DFT results

compound	symmetry	system	theory	remark	highest optical phonon frequency at Γ [1/cm]	experimental value
trigonal YNdO3	P3m1, #156	-	MACE-MPA-0 (machine-learned potential)	without LO-TO splitting	472	-
cubic FePd	Pm-3m, #221	-	DFT-PBEsol	not the ground state; without LO-TO splitting	183	-
cubic Rh4Ti3Al	Im-3m, #229	-	MACE-MPA-0 (machine-learned potential)	without LO-TO splitting	278	-
orthorhombic BaPbPI	Pmm2, #25	-	rev-vdW-DF2	without LO-TO splitting	254	-
tetragonal Pb3Zn3S2Se4	P4mm, #99	-	PET-MAD-S 1.6 (machine-learned potential)	without LO-TO splitting	336	-
tetragonal Sn2PbSi5	P-42m, #111	-	DFT-PBEsol	without LO-TO splitting	421	-
monoclinic Ge4N4SO	Cm, #8	-	SevenNet-0+D3(BJ) (machine-learned potential)	without LO-TO splitting	835	-
InLiO	P4/mmm	+0.5% biaxial strain in the (001) plane	DFT (LDA)	without LO-TO splitting	386	-
tetragonal LaCoMnSi2	I-4m2, #119	-	SevenNet-0 (machine-learned potential)	without LO-TO splitting	368	-
tetragonal AuInSn2	P4mm, #99	-	DFT-PBEsol	without LO-TO splitting	116	-
cubic perovskite TlCdCl3	-	-	DFT-PBEsol	without LO-TO splitting	264	-
trigonal ordered Ga0.75Al0.25Sb	P3m1, #156	-	DFT-PBE	without LO-TO splitting	308	-
t-ZrO2	-	-	DFT (r2SCAN)	doubtful: two programs disagree under PBEsol; without LO-TO splitting	647	highest zone-centre phonon 648 cm⁻¹ (tetragonal, powder, Raman spectroscopy)
monoclinic ordered Hf0.5Zr0.5AsP	Pm, #6	-	PET-MAD-S 1.6 (machine-learned potential)	without LO-TO splitting	374	-
trigonal ordered ZrSe0.5Te1.5	P3m1, #156	-	rVV10	without LO-TO splitting	219	-
trigonal ordered Mg0.5Zn0.5Se	P3m1, #156	-0.5% uniaxial strain along [1-100]	DFT-PBE	without LO-TO splitting	283	-
ordered W0.5Mo0.5S2	-	atomically thin sheet, +3% uniaxial strain in its plane, at right angles to a shortest lattice vector	Stillinger-Weber (force field)	without LO-TO splitting	498	-
PbSe	-	sheet	PW91	without LO-TO splitting	169	-
Fe3Pd5	Pmm2	-	MACE-MPA-0 (machine-learned potential)	without LO-TO splitting	233	-
trigonal HgGeNAs	P3m1, #156	on the lattice of HgSiNAs	PET-OMAD-S (machine-learned potential)	without LO-TO splitting	700	-
delafossite CuInO2	R-3m	+2.25% biaxial strain in the (11-20) plane	DFT (r2SCAN)	without LO-TO splitting	633	unstrained CuInO2 (3-layer polytype, R-3m): highest zone-centre phonon 678 cm⁻¹ (powder, Raman)
orthorhombic Ga3AsSb2	Imm2, #44	-	MACE-MPA-0 (machine-learned potential)	without LO-TO splitting	227	-
CeP	Fm-3m	-	DFT-PBEsol	without LO-TO splitting	270	-
InGa3N4	P-4m2	-	GFN1-xTB (tight binding)	without LO-TO splitting	489	-